First-principles data

formula & symmetry & method & result & measured \\
\hline
MgTiO₃ & P4mm & MACE-MPA-0+D3(BJ) (machine-learned potential) & formation energy per atom -2.91 eV/atom & MgTiO3 (R-3): formation enthalpy -1570 kJ/mol, or -3.26 eV/atom (298 K, Kubaschewski's thermochemical tables) \\
Sr₂La₂Cr₄O₁₁ & Cmmm & r2SCAN meta-GGA & largest on-site spin moment 2.770 μB & - \\
Mg₄SSeTe₂ & P3m1 & r2SCAN meta-GGA & electron band mass 0.24 m_e & - \\
SrCaTiZrO₆ & F4̄3m & r2SCAN meta-GGA & density 4.681 g/cc; mean nearest-neighbour (NN) spacing 2.135 Å; lattice parameter a 8.014 Å; average of the 6 shortest interatomic distances from the Ti site 1.945 Å & - \\